NiPtMo2Si2 (space group F-43m) was studied in DFT-r2SCAN, where its volume equals 15.7 Å³ per atom.

GaBa3O (space group Pm-3m) was studied in DFT-r2SCAN, where its volume equals 32.0 Å³ per atom.

Within PET-MAD-S 1.6+D3(BJ) (machine-learned potential), LaBaTe2F (space group P4/nmm) is found to have a volume of 32.6 Å³ per atom.

Within PET-OMAD-S+D3(BJ) (machine-learned potential), Y2CBrCl (space group Cm) (chemically ordered, R3m) is found to have a volume of 21.1 Å³ per atom.

CoLaSbS (space group R-3m) was studied in DFT-r2SCAN, where its volume equals 24.5 Å³ per atom.

Within PET-OMat-S+D3(BJ) (machine-learned potential), SNF (space group P-42_1c) is found to have a volume of 14.7 Å³ per atom.

Within DFT (LDA), ScRb2SbTe4 (space group P2/m) is found to have a volume of 33.2 Å³ per atom.

Within rVV10, C12H4N4S3 (space group Pna2_1) (at 1.5 GPa) is found to have a volume of 11.3 Å³ per atom. Experimentally, C12H4N4S3 (Pna21) at ambient pressure has a volume of 12.41 Å³/atom (173 K, diffraction).

Hf4Si2CN (space group P-3m1) was studied in DFT-HSE06, where its volume equals 15.1 Å³ per atom.

LuSb2O4Cl (space group P4/mmm) was studied in BLYP+U, where its volume equals 16.8 Å³ per atom.

Within DFT-PBEsol, GaAl4N2P3 (space group R3m) (+1.6% biaxial strain in the (10-10) plane) is found to have a volume of 16.6 Å³ per atom.

Within PET-OMat-S (machine-learned potential), SiNiGe (space group Pnma) is found to have a volume of 14.6 Å³ per atom.

Fe2CoNi (space group P4/mmm) (-4.5% biaxial strain in the (110) plane) was studied in DFT-PBEsol, where its volume equals 10.3 Å³ per atom.

PbSn3Nb2 (space group Fdd2) was studied in DFT-PBEsol, where its volume equals 22.3 Å³ per atom.

RuBiF6 (space group R-3) was studied in MACE-MPA-0 (machine-learned potential), where its volume equals 16.7 Å³ per atom.

Within DFT-r2SCAN, Ni2CoNb2Si4 (space group P3m1) is found to have a volume of 14.5 Å³ per atom.

Al3Cu3Pd4Ni2 (space group P3m1) was studied in DFT-PBEsol, where its volume equals 12.9 Å³ per atom.

Cd2Ca6N (space group Fm-3m) was studied in BEEF-vdW, where its volume equals 29.6 Å³ per atom.

ordered CdS0.2Te0.8 (space group R-3m) was studied in MACE-MPA-0 (machine-learned potential), where its volume equals 27.3 Å³ per atom.

Ti2MoGe6 (space group C222) (+1% biaxial strain in the (001) plane) was studied in SevenNet-l3i5 (machine-learned potential), where its volume equals 16.2 Å³ per atom.

Within DFT-r2SCAN, Ti3Sn (space group Pm-3m) is found to have a volume of 18.0 Å³ per atom.

Within DFT-r2SCAN, AgZrSc4 (space group P4/mmm) is found to have a volume of 23.1 Å³ per atom.

Within PET-OMAD-S (machine-learned potential), In7CdBa2 (space group P-4m2) is found to have a volume of 28.8 Å³ per atom.

Within DFT-r2SCAN, NiLiNa2H6 (space group Fm-3m) (at 9 GPa) is found to have a volume of 7.5 Å³ per atom.